r²SCAN run on Re-Rh compound Re2Rh (Cmcm) finished: calculated energy gap = 0.0 eV
r²SCAN run on Li2SrH4 (Cmmm) finished: clamped-ion permittivity ε∞ computed with the r2SCAN functional = 3.43
r²SCAN run on magnesium manganese palladium telluride MgMnPd2Te2 (P-4m2) finished: shear modulus G = 21 GPa, modulus of elasticity in tension = 57 GPa
GGA-PBE run on Sr2LaBiO6 (P21) finished: average volume per atom = 16 Å^3/atom
HSE run on CsAuSe (I4/mmm) finished: average volume per atom = 44 Å^3/atom [expt.: CsAuSe (Cmcm): volume 35.34 Å³/atom (diffraction)]
r²SCAN run on W-Ru-Ga compound WRu3Ga2 (P4/nmm) finished: average volume per atom = 14 Å^3/atom
r²SCAN+U run on thallium nickel palladium fluoride Tl2NiPdF6 (P4/mmm) finished: formation energy from the elements = -1.9 eV per atom
r²SCAN run on technetium germanide Tc3Ge (P6_3/mmc) finished: density = 10.75 g/cc, energy of cohesion = 5.60 eV per atom, N(EF) = 1.15 per eV per atom
r²SCAN run on magnesium vanadium boride MgV2B6 (P6/mmm) finished: shear modulus G = 235 GPa, modulus of elasticity in tension = 532 GPa
r²SCAN+U run on manganese vanadium oxide MnVO4 (Imma) finished: average volume per atom = 11 Å^3/atom
GGA-PBE run on Li-Ca-Pb compound LiCaPb (P-6m2) finished: magnetic moment per atom = 0.0 μ_B/atom
r²SCAN run on MoNiSi (Cmcm) finished: formation energy from the elements = -0.5 eV per atom
r²SCAN+rVV10 run on orthorhombic chromium diiodide finished: average volume per atom = 33 Å^3/atom [expt.: volume 33.43 Å³/atom (diffraction)]
r²SCAN0 run on Li2BeF4 (Pnma) finished: calculated energy gap = 12.4 eV
r²SCAN run on K3W2Cl9 (R3) finished: average volume per atom = 26 Å^3/atom [expt.: K3W2Cl9 (P63/m): volume 25.86 Å³/atom (diffraction)]
r²SCAN run on Lu-Re-Ru compound Lu12Re3Ru4 (P-6) finished: formation energy from the elements = -0.3 eV per atom
r²SCAN run on ordered CsIn0.5Al0.5H3 (Fm-3m) finished: formation energy from the elements = -0.2 eV per atom
r²SCAN run on Li3CrH5 (Cm) finished: magnetic moment per atom = 0.0 μ_B/atom
DD-RSH-CAM with spin-orbit coupling run on LuGeSe3 (R-3) finished: calculated energy gap = 2.4 eV
r²SCAN+rVV10 run on cesium magnesium chromium chloride Cs2MgCrCl6 (C2/m) finished: calculated energy gap = 1.1 eV
r²SCAN+U run on K2CoVO4(OH) (Ama2) finished: density = 2.67 g/cc, energy above the convex hull of competing phases = 29 meV atom⁻¹
a learned potential, Reuss's bound at 300 K, on a structure that the potential relaxed and DFT didn't run on Fe2O3 (iron sesquioxide) (C2) finished: MLFF Reuss bound on the bulk modulus at room temperature = 174 GPa [expt.: Fe2O3 (hematite, R-3c): bulk modulus 228 GPa (diamond-anvil XRD)]
r²SCAN+rVV10 run on CsPbF3 (cesium lead trifluoride) (Pnma) finished: average volume per atom = 22 Å^3/atom [expt.: CsPbF3 (Pm-3m): volume 22.12 Å³/atom (diffraction)]
r²SCANh run on La3YN2Te3 (Cm) finished: average volume per atom = 28 Å^3/atom